Calculated properties

Within DFT-r2SCAN, monoclinic Fe₇Ga₃ (C2/m) is found to have a maximum magnetic moment on an individual atom of 2.74 Bohr magnetons, a net magnetization of 1.67 T, a Fermi-level spin polarization magnitude of 39 % and a lowest energy among non-FM spin configurations, referenced to FM of 38 meV per magnetic atom. orthorhombic Ca₃IrZn₂ (Pnma) was studied in DFT-r2SCAN, where its average volume per atom equals 25.4 A^3/atom. wolframite-type O₄WZn was studied in r2SCAN+rVV10, where its average volume per atom equals 10.9 A^3/atom. Measurements on it find a volume of 11.07 Å³/atom (293 K, diffraction). Within DFT-r2SCAN, orthorhombic B₁₁Ba₄FO₂₀ (Cmc2₁) is found to have a net spin moment of 0.00 μ_B/atom. a monoclinic B₂Pd₅(100) slab (C2/c) was studied in RPBE, where its H adsorption energy (RPBE) equals 0.06 eV, its adsorption energy of OH calculated with the RPBE functional equals -0.56 eV and its E_ads(H) − E_ads(OH) (RPBE) equals 0.62 eV. tetragonal Au₂Zr (I4/mmm) was studied in r2SCAN+rVV10, where its ρ equals 14.50 g/cm³, its energy above the lowest-energy combination of other phases equals -36 meV atom⁻¹, its crystal binding energy relative to isolated atoms equals 5.18 eV/atom and its D(EF) equals 0.33 per eV per atom. Within DFT-r2SCAN, a monoclinic N₆Ta₃Zr(301̄) slab (P2₁/m) is found to have an electron work function of 4.69 eV. a monoclinic AsBeGeP(101̄) slab (Cc) was studied in DFT-r2SCAN (remark: may be polar), where its surface formation energy equals 1.15 J/m^2. Within DFT-r2SCAN, an orthorhombic Hf₂LiN₃(130) slab (Cmcm) is found to have a surface formation energy of 1.41 J/m^2. FeHfI6 (P-31c) was studied in r2SCAN+rVV10, where its ρ equals 5.67 g/cm³, its energy above the lowest-energy combination of other phases equals 7 meV atom⁻¹ and its crystal binding energy relative to isolated atoms equals 3.30 eV/atom. Within DFT-r2SCAN, tetragonal HfLuN₂ (I4₁/amd) is found to have an average volume per atom of 12.3 A^3/atom. CuSe2 (Pa-3) was studied in DFT-r2SCAN, where its ρ equals 6.38 g/cm³, its energy above the lowest-energy combination of other phases equals 9 meV atom⁻¹, its crystal binding energy relative to isolated atoms equals 3.11 eV/atom and its D(EF) equals 0.57 per eV per atom. Within G0W0 with spin-orbit coupling, rhombohedral AlCdSSb (R3m) is found to have a computed band gap Eg of 1.12 eV. Within the study of adsorption in HSE06+D4 (starting from r2SCAN's structures), a monoclinic B₂La₃N₅(010) slab (P2₁/c) is found to have an adsorption energy E_ads of CO calculated using HSE06 with the D4 dispersion correction of -1.47 eV. Within r2SCAN+rVV10, 1T-RhTe₂ (P3̄m1) is found to have a monolayer ionization potential of 5.20 eV, a vacuum level offset ΔE_vac between the two sides of an isolated layer of 0.00 eV, a computed band gap shift of the free-standing single layer relative to the bulk of 0.00 eV, a 2D magnetization M2D of a freestanding layer of 0 μB per nm² and an E_exfol of 44.7 meV/Å^2. Within DFT-r2SCAN, LiBiO3 (Pccn) is found to have an E_f of -1.34 eV/atom.